Crystal	Space group	System	measured	Method	Remark	Result
gamma-TeO2	P212121	+4.5% shear strain between [010] and [001]	unstrained TeO2 (alpha-TeO2 tetragonal, P41212): highest zone-centre phonon = 784 cm⁻¹ (single crystal, polarized Raman)	DFT-PBEsol	without LO-TO splitting	top optical phonon 778 cm-1
C15b Cu$_4$MgSn	-	-	-	MACE-MPA-0 (machine-learned potential)	without LO-TO splitting	top optical phonon 280 cm-1
RbCdSbBr3Cl3	P1	-	-	DFT-r2SCAN	-	mean electronic relative permittivity 3.238; long-wavelength refractive index (mean over directions) 1.800
Nb4ZnSiC2	P-6m2	-	-	rev-vdW-DF2	doubtful: it includes the strain energy of another functional's geometry	energy of formation -0.51 eV/atom
IrSi$_2$TaZr	F222	-	-	DFT (LDA)	-	density of states within about 0.4 eV of the Fermi level 0.856 states/eV per atom
Si	C2/m	-1% uniaxial strain along [100]	unstrained Si (Fd-3m): volume = 20.02 Å³/atom (300 K, diffraction)	PET-OMat-S (machine-learned potential)	-	volume 21.1 Å³/atom
ordered HfGa$_{0.5}$Al$_{1.5}$	R$\bar{3}$m	-	-	PET-MAD-S 1.6 (machine-learned potential)	-	lowest optical phonon at the zone centre (negative if imaginary) 117.4 cm⁻¹
InSTl	Cmcm	-2.4% biaxial strain in the (001) plane	-	DFT (LDA)	-	density of states within about 0.2 eV of the Fermi level 0.194 states/eV per atom; energy relative to the unstrained cell 10.54 meV/atom; mean in-plane stress, positive in tension -2.966 GPa
ordered Ga$_{0.5}$Al$_{0.5}$BSb$_2$	Pmm2	+3% biaxial strain in the (001) plane	-	DFT-r2SCAN	without LO-TO splitting	top optical phonon 496 cm-1
CsGeSbI6	P312	at 2 GPa	-	DFT-HSE06	-	calculated band gap 2.77 eV
FeGaRhZr	F$\bar{4}$3m	+0.75% biaxial strain in the (001) plane	-	HSEsol	-	energy relative to the unstrained cell 1.863 meV/atom; mean in-plane stress, positive in tension 2.805 GPa
AuSr$_2$	I4/mcm	-	-	DFT-r2SCAN	-	density of states within about 0.2 eV of the Fermi level 0.772 states/eV per atom; Drude plasma energy (mean over directions) 3.601 eV; Drude plasma energy (in the basal plane) 3.486 eV; Drude plasma energy (along c) 3.820 eV; resistivity times mean free path, ρλ (mean over directions) 19.52 10⁻¹⁶ Ω m²; resistivity times mean free path, ρλ (in the basal plane) 20.30 10⁻¹⁶ Ω m²
Ag4CuNCl2	Immm	-	-	PET-OMat-S (machine-learned potential)	-	volume 20.4 Å³/atom
ordered Zn$_{0.25}$Cd$_{0.75}$CN$_2$	R$\bar{3}$m	-	-	DFT-PBEsol	-	volume 12.4 Å³/atom
AuHfPd$_2$	I4/mmm	-	-	DFT-r2SCAN	-	calculated band gap 0.00 eV
GaPdY$_2$	Amm2	-	-	DFT-HSE06	-	density of states within about 0.2 eV of the Fermi level 0.549 states/eV per atom; mean Fermi velocity 3.903 10⁵ m/s
IrCu3	P63/mmc	-	-	MACE-MPA-0 (machine-learned potential)	-	energy of formation 0.14 eV/atom
P$_4$Ru$_6$Sc	P$\bar{6}$m2	-	-	PET-OMAD-S (machine-learned potential)	-	volume 13.4 Å³/atom
AlCsSe$_2$	Ama2	on the lattice of CsAlTe2	-	DFT-PBEsol	without LO-TO splitting	top optical phonon 400 cm-1
MgN$_4$Y$_2$Zr	I$\bar{4}$2m	on the lattice of MgIn2ZrN4	-	DFT-r2SCAN	-	static permittivity 10.7
Ge$_2$Rh$_2$Sr	I4/mmm	-	-	DFT-PBEsol	-	volume 18.6 Å³/atom
SrPtCuZn	R3m	+0.8% uniaxial strain along [1-100]	-	DFT-HSE06	-	density of states within about 0.2 eV of the Fermi level 0.352 states/eV per atom; mean Fermi velocity 7.080 10⁵ m/s; energy relative to the unstrained cell 0.359 meV/atom; uniaxial stress, positive in tension 0.678 GPa
LiMg3Zn6Al2	R3m	-	-	r2SCAN+D3(BJ)	-	calculated band gap 0.00 eV
AlCu$_4$Sn	F$\bar{4}$3m	-	-	DFT-PBEsol	-	lowest optical phonon at the zone centre (negative if imaginary) 14.40 cm⁻¹